| Formula | Symmetry | Case | Functional | Result | measured |
|---|---|---|---|---|---|
| TbB2C2 | P4/mbm | - | r²SCAN | volumetric mass density 6.63 g/cm^3; formation energy ΔE$_{cp}$ relative to the most competing phases -58 meV per atom; DOS at the Fermi level 0.18 per eV per atom | - |
| CuLaSb$_2$ | P4/nmm | - | r²SCAN | net magnetization 0.00 μB per atom | - |
| SrRu2As2 | I4/mmm | - | HSE | calculated electronic band gap 0.00 eV | band gap = 0 eV (a metal, no gap) |
| Ir$_2$Mo$_2$N | P6$_3$/mmc | - | r²SCAN | atomic volume 12.8 A^3/atom | - |
| GeTaW$_2$ | P4/nmm | - | GGA-PBEsol | net magnetization 0.00 μB per atom | - |
| (111) O$_7$Y$_2$Zr$_2$ surface | Fd$\bar{3}$m | - | GGA-PBEsol | γ$_{surf}$ 0.86 J m-2 | - |
| MoNi4Cu2Bi | I-4m2 | - | r²SCAN | volumetric mass density 9.74 g/cm^3; cohesive energy of the solid 4.25 eV per atom; DOS at the Fermi level 0.516 per eV per atom | - |
| Cs2HfCl6 | Fm-3m | S on Cl's site | the study of a defect (r2SCAN+rVV10, against HSE06's band edges) | defect formation enthalpy at mid-gap E$_F$ under the growth conditions most favourable to the defect 1.35 eV | - |